Calculated properties

At the HLE17 level, SnGa4S7 (space group Pc) (+2% biaxial strain in the (001) plane) shows a calculated electronic band gap of 2.64 eV. As measured, unstrained SnGa4S7 (Pc) has a band gap of 3.1 eV.
At the HSE06+D3(BJ) level, C₉H₉ClO₃ (space group P2₁) shows a calculated electronic band gap of 4.33 eV.
At the PBEsol level, chalcopyrite cadmium tin arsenide (space group I4̄2d) ((110) in-plane biaxial strain of +0.75%) shows a calculated electronic band gap of 0.00 eV. In experiments on unstrained CdSnAs2 (chalcopyrite, I-42d), the band gap is 0.26 eV (298 K).
At the HSE06 level, TaNb₃Pd₂Si₄ (space group Cm) shows a calculated electronic band gap of 0.00 eV.
According to PBEsol, La₂O₃ (lanthana) (space group Pnma) (ε_biax = +1% in the (100) plane, all other strains zero) has a calculated electronic band gap of 2.45 eV. As measured, unstrained La2O3 (P-3m1) has a band gap of 5.5 eV.
According to HISS, Hf₂ZrVN₄ (space group Pmmm) has a calculated electronic band gap of 0.00 eV.
According to AM05, SrFeAlSe4 (space group P4/nbm) (at 3 GPa) has a calculated electronic band gap of 0.00 eV.
According to TASK, ZnTe (space group P6422) (-3% biaxial strain in the (10-10) plane, other dimensions held) has a calculated electronic band gap of 1.56 eV. Experimentally, unstrained ZnTe (zinc blende, F-43m) has a band gap of 2.25 eV.
At the PBEsol level, BaZn₂Bi₂ (space group I4/mmm) shows a calculated electronic band gap of 0.00 eV.
At the SCAN level, zinc blende gallium nitride (-2.4% strain applied along the [110] axis) shows a calculated electronic band gap of 2.20 eV. In experiments on unstrained GaN (cubic, F-43m), the band gap is 3.3 eV.
At the r²SCAN level, Cu2PtNiAl4 (space group P4/mmm) shows a calculated electronic band gap of 0.00 eV.
According to r²SCAN, HgI (mercurous iodide) (space group I4/mmm) has a calculated electronic band gap of 2.03 eV. Measurements on it find a band gap of 2.37 eV (at 300 K, by optical absorption, on a single crystal).
At the HSE06 level, Zr3Pd4P4 (space group I-42m) shows a calculated electronic band gap of 0.00 eV.
According to PBE0@PBE, a two-dimensional (2D) nanosheet of B₂NSb (+2.25% in-plane biaxial strain) has a calculated electronic band gap of 1.65 eV.
According to HSE12, CClF₃ (CFC-13) (space group Cmc2₁) has a calculated electronic band gap of 9.19 eV.
At the PBEsol level, In₂GaAs₃ (space group P4̄m2) shows a calculated electronic band gap of 0.00 eV.